According to SevenNet-l3i5 (machine-learned potential), C1 Lu2 N2 O2 (P6$_{3}$/mmc) has a lowest zone-centre optic mode frequency (negative when imaginary) of 22.26 cm⁻¹. At the optB88-vdW level, Al4 C1 O4 (Cmc2$_{1}$) (under uniaxial strain of +2.25% in the [001] direction) shows a theoretical band gap of 3.79 eV. At the GGA-PBEsol level, Be1 S4 Se1 Zn4 (Imm2) shows a lowest zone-centre optic mode frequency (negative when imaginary) of 60.98 cm⁻¹, a mean high-frequency relative permittivity of 6.205, a lattice thermal conductivity at 300 K, averaged over x, y and z of 14.31 W/(m K), an orientation-averaged phonon thermal conductivity at 300 K for isotopically pure material of 14.95 W/(m K) and a direction-averaged n(0) of 2.491. According to PET-OMAD-S (machine-learned potential), Li1 Sn1 Zn1 (F$\bar{4}$3m) has a bulk elastic modulus of 42 GPa. At the LAK level, Al1 Nb1 O4 (I$\bar{4}$m2) (remark: doubtful) shows a directionally averaged hole effective mass (harmonic mean) of 3.610 m₀. At the EAM (force field) level, Co1 Ni2 Pd1 (R3m) (ε$_{biax}$ = -1.2% in the (0001) plane) (remark: without LO-TO splitting) shows a highest phonon wavenumber at q = 0 (without LO–TO splitting) of 291 cm⁻¹. According to rVV10, S2 Se1 Sn2 Te1 (P3m1) has a lowest zone-centre optic mode frequency (negative when imaginary) of 23.84 cm⁻¹. At the HSE12s+SOC level, K2PtS2 (Immm) shows a volume per atom of 24.3 Å³ per atom. Experiment gives K2PtS2 (Immm) a volume of 23.82 Å³/atom (diffraction). According to PET-OMAD-S+D3(BJ) (machine-learned potential), wurtzite BeO has a lowest zone-centre optic mode frequency (negative when imaginary) of 301.1 cm⁻¹, a lattice thermal conductivity at 300 K, averaged over x, y and z of 389.1 W/(m K), a κ$_{L}$ (⊥ c, 300 K) of 389.8 W/(m K), a κ$_{L}$,c(300 K) of 387.6 W/(m K) and an orientation-averaged phonon thermal conductivity at 300 K for isotopically pure material of 396.8 W/(m K). When it is measured, the thermal conductivity is 250 W/(m K) (substrate), the thermal conductivity is 370 W/(m K) (bromellite, in the basal plane) and the thermal conductivity is 260 W/(m K) (ceramic, 293 K). At the r²SCAN level, Al1 O3 Y1 (Imma) (under uniaxial strain of -2% in the [100] direction) shows a strain energy of 4.728 meV per atom and a σ (uniaxial, tension positive) of -7.573 GPa. According to GGA-PBEsol, Ag1 Al1 Te3 Zn1 (Cm) has a lowest zone-centre optic mode frequency (negative when imaginary) of 33.87 cm⁻¹. According to PET-OMAD-S (machine-learned potential), Ag1 Al2 Cu1 O4 (P$\bar{6}$m2) (remark: without LO-TO splitting) has a highest phonon wavenumber at q = 0 (without LO–TO splitting) of 802 cm⁻¹. According to HSE06, LiSc2TaO6 (R3) (+0.75% biaxial strain in the (0001) plane) has a theoretical minimum direct energy gap of 6.037 eV, a strain energy of 1.344 meV per atom and an average of the two in-plane principal stresses (tension taken as positive) of 2.457 GPa. At the OFR2 level, TaNiAl (P-6m2) (on the lattice of TaNiGa) shows a total magnetic moment per atom of 0.04 μ_B/atom. According to PET-OMAD-S (machine-learned potential), ideal β-cristobalite GeO$_{2}$ (Fd$\bar{3}$m) has a volume per atom of 20.9 Å³ per atom. In the lab, GeO2 (P42/mnm) shows a volume of 9.26 Å³/atom (diffraction). According to GGA-PBEsol, Al5 Bi1 P3 Sb1 (R3m) has a volume per atom of 24.0 Å³ per atom. At the HSEsol level, Ni1 W1 Zr2 (P4/mmm) shows a theoretical band gap of 0.00 eV. According to r²SCAN, Ge1 Pd1 (P2$_{1}$3) has a unit-cell edge length a of 5.009 Å, a volumetric mass density of 9.464 g/cm^3, a mean distance to the closest neighbouring atom of 2.642 Å, a minimum first-shell distance around Pd of 2.642 Å and a maximum first-shell Pd–neighbour separation r$_{max}$ of 3.100 Å. At the r2SCAN+SOC level, MgCdZn2S4 (Cm) shows a theoretical band gap of 2.47 eV. At the r2SCAN+D3(BJ) level, Mo1 Nb1 Se3 Te1 (P3m1) (ε$_{biax}$ = -1% in the (0001) plane) shows an out-of-plane strain normal to (0001) of 0.452 %. At the r²SCAN level, Cu1 Mg3 Zn2 (P4/mmm) shows a ρλ along the c-axis of 9.106 10⁻¹⁶ Ω m². At the r2SCAN+rVV10 level, Cl2 H1 Rb3 (P$\bar{3}$m1) (remark: doubtful) shows a directionally averaged hole effective mass (harmonic mean) of 7.927 m₀. At the r2SCAN+rVV10 level, Br1 Cl5 Mn1 Rb2 (I4mm) shows a formation energy per atom of -1.79 eV/atom. According to SevenNet-l3i5 (machine-learned potential), Ag1 In2 Pt1 (P4/mmm) (remark: doubtful: it relaxed to a cell whose proportions differ from the given one's by over 8%) has a volume per atom of 19.2 Å³ per atom. According to LDA, Pt2 Ta1 (Immm) has a D(E) averaged from about 0.2 eV below to about 0.2 eV above E$_{F}$ of 0.497 states/eV per atom and an average band velocity magnitude at E$_{F}$ of 6.375 10⁵ m/s. According to PET-OMAD-S (machine-learned potential), Be3 Cd2 Te7 Zn2 (R3m) (remark: without LO-TO splitting) has a highest phonon wavenumber at q = 0 (without LO–TO splitting) of 480 cm⁻¹. According to GGA-PBEsol, Ca1 Pb1 S1 Se1 (R3m) has a directionally averaged hole effective mass (harmonic mean) of 0.292 m₀, a Hill-averaged shear modulus G$_{H}$ of 32.06 GPa, an E$_{VRH}$ of 80.80 GPa, a C11 of 93.90 GPa and a C12 of 29.93 GPa. According to MACE-MPA-0 (machine-learned potential), Ag1 Ni2 Pd1 Ti8 (I4/mmm) has a bulk elastic modulus of 139 GPa. According to TM, CrTe2 (Pa-3) has a total magnetic moment per atom of 0.78 μ_B/atom. When CrTe2 (P-3m1) is measured, the saturation moment per atom is 0.5667 μB. At the r²SCAN level, Li3 O4 Ta1 (C2/m) (+2% biaxial (001) strain at constant perpendicular cell length) shows a mean distance to the closest neighbouring atom of 1.996 Å, a minimum first-shell distance around O of 1.941 Å and a maximum first-shell O–neighbour separation r$_{max}$ of 2.459 Å. According to PBEsol+D3(BJ), Al2 Cs2 P2 S1 (C2/m) has a theoretical minimum direct energy gap of 1.897 eV. According to r²SCAN, Al4 As4 Cd1 S1 (R3m) has a theoretical minimum direct energy gap of 2.059 eV.